Computed values

At the PBE level, Al3AsP5Sb3 [No. 25] shows a heat of formation of 0.0 eV per atom.

According to PBE+D3(BJ), Se2Si [No. 72] (+0.75% biaxial strain in the (100) plane) has a lowest zone-center optical phonon frequency (negative if imaginary) of 55.85 cm-1, an average high-frequency dielectric constant of 5.538 and an isotropically averaged refractive index n(λ → ∞) of 2.353.

According to PBE, Al2FeLa3O9 [No. 123] has a near-Fermi-level density of states (DOS, window half-width ≈ 0.4 eV) of 0.193 states/eV per atom, a spin polarisation near the Fermi level of -56.85 % and a largest local magnetic moment (spin contribution) of 1.984 Bohr magnetons.

According to PBE+D3(BJ), ordered In0.5Ga0.5S0.25Se0.75 [No. 156] (-0.5% biaxial strain in the (0001) plane) has an average volume per atom of 26 A^3/atom.

According to HSE06@PBE, WMo3Se8 [Pmm2] (-1.5% biaxial strain in the (010) plane) has a theoretical minimum direct band gap of 1.494 eV.

According to PBEsol, Al3Ga2NP4 [No. 8] (-0.5% biaxial strain in the (100) plane) has a CBM effective mass of 0.47 m_0.

According to LDA, a sheet of ordered Mo0.25W0.75Se2 (+3% biaxial strain in its plane) has a strain energy E_s of 24.75 meV per atom and an average in-plane stress (tensile positive) of 4.167 N/m.

According to r2SCAN, ordered V5Sn1.5Si1.5 [No. 189] (-3.6% biaxial strain in the (10-10) plane, other dimensions held) has a mean NN distance of 2.415 angstrom, a shortest Sn–neighbor distance in the first coordination shell of 2.553 angstrom and a longest Sn bond length in the first coordination shell of 2.862 angstrom.

At the PBEsol level, ordered Hf0.25Zr0.5Ti0.25O2 [No. 21] shows a lowest zone-center optical phonon frequency (negative if imaginary) of 93.47 cm-1, an average high-frequency dielectric constant of 4.872 and an isotropically averaged refractive index n(λ → ∞) of 2.207.

At the PBE level, ordered Sr0.75Ca0.25Se [No. 65] (-2.4% biaxial strain in the (001) plane) shows a longest Se bond length in the first coordination shell of 3.148 angstrom and an out-of-plane strain ε_⊥ for the (001) orientation of 1.635 %.

At the PBEsol level, N2OSi2 [No. 36] shows a theoretical density of 2.779 g cm⁻³, a mean NN distance of 1.669 angstrom, an a of 8.921 angstrom, a lattice constant b of 5.518 angstrom, a lattice parameter c of 4.865 angstrom and an average distance from the Si site to its 4 nearest neighbors of 1.705 angstrom. Experiment gives it a density of 2.81 g/cm³ (orthorhombic, theoretical density) and a = 8.872, b = 5.492, c = 4.849 Å (diffraction, on the paper's own axes).

At the PBE+rVV10L level, F4KMgNa [No. 107] (remark: doubtful) shows a harmonic average of the effective mass of holes over crystal directions of 4.000 m_0.

According to r2SCAN, CoCuNi2 [No. 12] (+2% biaxial strain in the (001) plane) has a magnetization M of 0.8 μ_B/atom.

At the optB88-vdW level, AuTlSe2 [I-4m2] (-1% biaxial strain in the (001) plane) shows a near-Fermi-level density of states (DOS, window half-width ≈ 0.2 eV) of 0.795 states/eV per atom, a Fermi velocity averaged over the Fermi surface of 3.763 10⁵ m/s, a strain energy E_s of 0.427 meV per atom and a direction-averaged in-plane stress σ_ip (positive for tension) of -0.192 GPa.

At the PET-OMAD-S (machine-learned potential) level, MoP4TaW2 [No. 8] shows a lowest zone-center optical phonon frequency (negative if imaginary) of 132.5 cm-1.

At the PBE+D3(BJ) level, trigonal Te [P3221] (remark: without LO-TO splitting) shows an ω_max(Γ) of 127 cm-1. Experiment gives Te (P3221) a highest zone-centre phonon of 141 cm⁻¹ (Raman at room temperature).

At the r2SCAN+rVV10 level, MoAl [R-3m] shows an average volume per atom of 15 A^3/atom.

According to r2SCAN, Ba2ZrFeO6 [Fm-3m] (at 6 GPa) (remark: doubtful: the run may have ended in a false, metastable or unconverged electronic or spin state) has a near-Fermi-level density of states (DOS, window half-width ≈ 0.2 eV) of 0.394 states/eV per atom, a spin polarisation near the Fermi level of -99.88 % and a largest local magnetic moment (spin contribution) of 1.747 Bohr magnetons.

At the MACE-MPA-0 (machine-learned potential) level, TiPt2CoSi4 [Pm] (+1.5% uniaxial strain along [010]) shows a strain energy E_s of 0.786 meV per atom and a longitudinal stress in uniaxial tension (+) or compression (−) of 1.153 GPa.

At the HSE06 level, WMoO6 [Cmmm] shows a theoretical band gap of 1.2 eV.

At the PBE level, Br6KRbSe [No. 131] (remark: doubtful) shows a harmonic average of the effective mass of holes over crystal directions of 1.210 m_0.

According to PET-OMat-S (machine-learned potential), ordered Mg0.5Hg0.5Se [No. 156] has a shear modulus (VRH average) of 14.98 GPa, a Young's modulus E in the Hill approximation of 40.30 GPa, a second-order elastic constant C11 of 64.86 GPa, a second-order elastic constant C12 of 36.89 GPa, a second-order elastic constant C13 of 28.81 GPa and a second-order elastic constant C33 of 70.83 GPa.

According to rev-vdW-DF2, C3Ge [No. 115] has a theoretical band gap of 1.5 eV.

According to PBE+D3(BJ), CO5Sc2 [No. 44] has a theoretical density of 3.256 g cm⁻³, a mean NN distance of 1.643 angstrom, an a of 3.226 angstrom, a lattice constant b of 4.360 angstrom, a lattice parameter c of 13.19 angstrom and a mean radius of the first coordination shell around the scandium site of 2.192 angstrom.